First-principles data

Measurements on unstrained LiO (P63/mmc) find an optical gap of 3.0 eV (powder, 295 K, UV/Vis diffuse reflectance).
Task: estimate the WC result for LiO (space group P4_2/mnm) (+1.6% uniaxial strain along [100]).
Answer: calculated Eg^dir 3.737 eV

Q: What does DFT-r2SCAN give for Al3As2Sb (space group P3m1) (-1% biaxial strain in the (0001) plane)?
A: The lattice constant a is 4.090 angstrom, the unit cell dimension c is 10.20 angstrom, the ρ is 3.962 g cm⁻³, the mean distance to the closest neighbouring atom is 2.486 angstrom, the distance from antimony to the closest atom in its first coordination shell is 2.584 angstrom and the largest Sb–ligand distance in the first coordination shell is 2.660 angstrom.

Task: estimate the HSE06+D3(BJ) result for AlGeS (space group R-3m).
Answer: calculated Eg^dir 1.080 eV

Task: estimate the DFT-HSE06 result for Ta2Se5 (space group C2/m).
Answer: calculated bandgap 0.00 eV